Formula & Space group & System & Method & Remark & Result & experiment \\
\hline
SnSiO4 & Cmmm, no. 65 & - & PBE & - & longest Si–neighbour distance in the first coordination sphere 1.883 Å & - \\
KLaSn2O6 & P4/mmm, no. 123 & - & PBEsol & doubtful & harmonic mean of the directional hole effective masses 1.998 m_0 & - \\
YAlO3 & R32, no. 155 & - & r²SCAN & - & enthalpy of formation -3.38 eV/atom & YAlO3 (perovskite, Pnma): formation enthalpy -1813.4 kJ/mol (298 K) \\
Fe8PtNi3 & P-3m1, no. 164 & - & PBEsol & - & a 2.544 Å; lattice parameter c 24.83 Å; theoretical density 9.757 g/cm3; average nearest-neighbor distance 2.494 Å & - \\
In3TeSeS & Cm, no. 8 & at 3 GPa & r²SCAN+D3(BJ) & - & conduction-band effective mass 0.15 m_0 & - \\
Ga4Te2SeS & P3m1 & - & PET-OMAD-S+D3(BJ) (machine-learned potential) & - & average volume per atom 24.7 Å3/atom & - \\
CeSi & Pnma, no. 62 & -3% uniaxial strain along [010], other dimensions held & PBE & - & N(E) within ~0.2 eV of E_F 2.697 states/eV per atom; spin polarization near the Fermi level 50.53 %; maximum atom-resolved spin moment 0.604 μB; total energy per atom referenced to zero strain 8.655 meV/atom; uniaxial stress (tension positive) -3.975 GPa & - \\
GdFe2Sb2 & I4/mmm, no. 139 & - & PBE & - & enthalpy of formation -0.24 eV/atom & - \\
CeIr5 & P6/mmm, no. 191 & - & r²SCAN+SOC & - & average volume per atom 17.4 Å3/atom & volume 17.43 Å³/atom (diffraction) \\
BaSrHfPbO6 & Pmm2, no. 25 & - & PBE & - & theoretical density 7.677 g/cm3; average nearest-neighbor distance 2.236 Å; a 5.973 Å; unit-cell parameter b 6.003 Å; lattice parameter c 4.263 Å; Hf-site bond length averaged over the 5 nearest neighbours 2.070 Å & - \\
SnCdS2 & P4/mmm, no. 123 & +3% uniaxial strain along [100], other dimensions held & PET-OMAD-S (machine-learned potential) & without LO-TO splitting & ω_max(Γ) 194 cm^-1 & - \\
Ag2PdSn & Pm, no. 6 & -1.5% biaxial strain in the (100) plane, other dimensions held & PBE & - & N(E) within ~0.2 eV of E_F 0.362 states/eV per atom; total energy per atom referenced to zero strain 6.363 meV/atom; direction-averaged in-plane stress σ_ip (positive for tension) -3.742 GPa & - \\
InAlO3 & R3m, no. 160 & - & PBEsol & doubtful & N(E) within ~0.2 eV of E_F 0.148 states/eV per atom & - \\
SnPtSe4 & - & sheet & PBEsol & - & IP 5.44 eV & - \\
MoOS & F-43m & +3.6% shear strain between [001] and [110] & PET-OMat-S (machine-learned potential) & - & total energy per atom referenced to zero strain 2.216 meV/atom; tangential stress 1.295 GPa & - \\
SnSi3O8 & P3, no. 143 & -3% biaxial strain in the (0001) plane & PBEsol & - & strain component in the direction normal to (0001) 0.934 % & - \\
LaY & P-6m2, no. 187 & at 8 GPa & r²SCAN & - & calculated band gap E_g 0.00 eV & LaY (phase not stated) at ambient pressure: band gap 0 eV (a metal, no gap) \\
2H-SnS2 & P-3m1 & -3% uniaxial strain along [11-20], other dimensions held & PBE+D3(BJ) & - & wavenumber of the lowest-lying optical phonon at the Brillouin zone centre (negative if imaginary) 199.1 cm^-1; direction-averaged optical dielectric constant 8.436; n_∞ (orientational average) 2.905 & unstrained SnS2 (P-3m1): electronic permittivity 5.7 (along c), refractive index 2.16 (at 589 nm, least principal value) \\
HfNbN2 & R-3m & - & PW91 & - & average volume per atom 11.4 Å3/atom & - \\
ReMn2Cu3Al6 & C2/m, no. 12 & - & PBE & - & d_min(Mn–first shell) 2.564 Å; longest Mn–neighbour distance in the first coordination sphere 3.264 Å & - \\
rhombohedral perovskite KNbO3 & - & at 6 GPa & LDA & - & static dielectric constant κ 114.8 & KNbO3 (Amm2) at ambient pressure: static permittivity 1000 (component relevant to r42) \\
SnSi7 & P-4m2, no. 115 & - & HSE06@PBE & - & calculated min. direct gap 0.869 eV & - \\
NiAs-type CrSe & - & - & LAK & not the ground state & N(E) within ~0.2 eV of E_F 0.359 states/eV per atom; spin polarization near the Fermi level 95.82 %; maximum atom-resolved spin moment 3.789 μB & ordered moment 2.9 μB (powder, for Cr, in the basal plane, neutron diffraction) \\
Ta2Si3C5 & P3m1 & +1.5% uniaxial strain along [0001] & WC & - & calculated band gap E_g 0.00 eV & - \\
SnSi3 & P3m1, no. 156 & +1.6% biaxial strain in the (0001) plane & PBE & - & strain component in the direction normal to (0001) -0.532 % & - \\
CrVO3F & Cmcm, no. 63 & - & PBE+U & - & calculated k-mesh bandgap (can be wider than the actual bandgap, values under 0.1 eV given as 0) 0.79 eV & - \\
Co2NiCu & R3m, no. 160 & +2.4% biaxial strain in the (10-10) plane & EAM (force field) & - & total energy per atom referenced to zero strain 9.676 meV/atom; direction-averaged in-plane stress σ_ip (positive for tension) 5.423 GPa & - \\
β′-AgMg & - & - & SCAN & - & N(E) within ~0.2 eV of E_F 0.268 states/eV per atom; mean Fermi velocity ⟨v_F⟩ 13.50 10⁵ m/s; Voigt–Reuss–Hill shear modulus 37.10 GPa; E_Hill 96.05 GPa; stiffness matrix element C11 104.1 GPa; stiffness matrix element C12 64.79 GPa & C11 87.2 GPa (beta', single crystal, 77 K), C12 56 GPa (B2, single crystal, 298 K) \\
NaInFe4O8 & F-43m, no. 216 & - & PBEsol & not the ground state & theoretical density 5.101 g/cm3; average nearest-neighbor distance 2.019 Å; a 8.604 Å; Na-site bond length averaged over the 4 nearest neighbours 2.127 Å & - \\
ZrSeTe & P3m1 & at 2 GPa & PBE+D3(BJ) & - & average volume per atom 24.9 Å3/atom & - \\
Cs2TaNbO6 & P4/mmm, no. 123 & - & PBE & doubtful: it includes the strain energy of another functional's geometry & enthalpy of formation -2.29 eV/atom & - \\
Fe3CoNi8 & Pmmm, no. 47 & -3.6% biaxial strain in the (001) plane & PBEsol & - & total magnetic moment per atom 1.25 Bohr magnetons per atom & - \\